Computed values

| compound | symmetry | case | functional | atomic volume [A^3/atom] | observed |
|---|---|---|---|---|---|
| HfBa<sub>2</sub>OS<sub>3</sub> | Immm | - | DFT (r2SCAN) | 24.1 | - |
| kawazulite (Bi<sub>2</sub>SeTe<sub>2</sub>) | - | - | rVV10 | 34.0 | - |
| CsPbBr3 | P4/mbm | +2.4% biaxial strain in the (001) plane | hybrid DFT (HSE06) | 42.8 | unstrained CsPbBr3 (Pnma): volume = 39.66 Å³/atom (293 K, diffraction) |
| Cd3ZnSe3Te | Pmm2 | - | vdW-DF | 31.7 | - |
| C6H18Cl4P2Si | P21/c | - | HSE06+D3 | 11.1 | volume = 11.17 Å³/atom (120 K, diffraction) |
| Na2Pt3O4 | Immm | - | DFT (PBEsol) | 12.6 | - |
| MnCo7 | Fm-3m | -0.5% biaxial strain in the (110) plane | MEAM (force field) | 11.0 | - |
| Hf5As4 | I4/m | - | BEEF-vdW | 22.6 | - |
| In7P4As3 | R3m | R3m order with 14% unlike pairs | DFT (r2SCAN) | 26.9 | - |
| C<sub>5</sub>H<sub>4</sub>O<sub>3</sub> | P2<sub>1</sub>/c | under an applied pressure of 6 GPa | MACE-MPA-0+D3(BJ) (machine-learned potential) | 8.3 | C5H4O3 (P21/c) at ambient pressure: volume = 10.32 Å³/atom (293 K, diffraction) |
| RuO2 | P42/mnm | - | DFT (PBEsol) | 10.3 | volume = 10.46 Å³/atom (diffraction) |
| Ag<sub>2</sub>Te<sub>2</sub>Se | C2/m | - | BEEF-vdW | 27.9 | - |
| NdSH | P4/nmm | - | DFT (r2SCAN) | 16.7 | - |
| ZnHg<sub>2</sub>CdTe<sub>4</sub> | I-4 | (001) in-plane biaxial strain of +1.6% | hybrid DFT (HSE06) | 34.0 | - |
| LaNiO3 | Pm-3m | - | DFT (PBEsol) | 10.8 | LaNiO3 (R-3c): volume = 11.30 Å³/atom (diffraction) |
| Zn<sub>2</sub>Cu<sub>2</sub>Ca<sub>3</sub>P<sub>4</sub> | P-3m1 | - | r²SCAN0 | 18.7 | volume = 18.71 Å³/atom (diffraction) |
| FeSeO | P21/c | -2.4% biaxial strain in the (100) plane | hybrid DFT (HSE06) | 11.7 | - |
| Tl2GeClBr5 | I4mm | - | DFT (PBEsol) | 28.2 | - |
| TaLa<sub>2</sub>N<sub>3</sub>O | Immm | - | hybrid DFT (HSE06) | 14.7 | - |
| VTa<sub>8</sub> | I4/mmm | - | DFT (r2SCAN) | 17.6 | - |
| NpCs<sub>2</sub>Cl<sub>6</sub> | Fm-3m | - | MACE-MPA-0+D3(BJ) (machine-learned potential) | 33.3 | - |
| Ga<sub>2</sub>Al<sub>2</sub>ScN<sub>5</sub> | I-4m2 | (001) in-plane biaxial strain of +0.5% | DFT (r2SCAN) | 11.6 | - |
| Sn<sub>4</sub>S<sub>4</sub>SeTe<sub>3</sub> | P3m1 | (0001) in-plane biaxial strain of +2% | r²SCAN+D3(BJ) | 27.4 | - |
| 2H-TaS<sub>2</sub> | - | - | r²SCAN+rVV10 | 19.4 | volume = 19.18 Å³/atom (diffraction) |
| Cd<sub>2</sub>SnCaO<sub>4</sub> | Aem2 | - | MACE-MPA-0+D3(BJ) (machine-learned potential) | 14.3 | - |
| CaPb2Se3 | I4/mmm | - | MS2 | 27.9 | - |
| C<sub>18</sub>H<sub>4</sub>Cl<sub>4</sub>As<sub>4</sub>S<sub>4</sub> | P-1 | under an applied pressure of 2 GPa | rVV10 | 14.4 | - |
| OsCrNb<sub>4</sub>B<sub>4</sub> | P4/m | - | DFT (PBEsol) | 11.4 | - |
| V2S5 | Pmmn | - | HSE06+D3(BJ) | 23.4 | - |
| Y4AsSb2Se | P2/m | - | DFT (PBEsol) | 26.0 | - |
| Co<sub>2</sub>V | Fd-3m | - | MACE-MPA-0 (machine-learned potential) | 11.7 | - |
| rhombohedral AlAs4GaIn2 | R3m | - | DFT (r2SCAN) | 25.6 | - |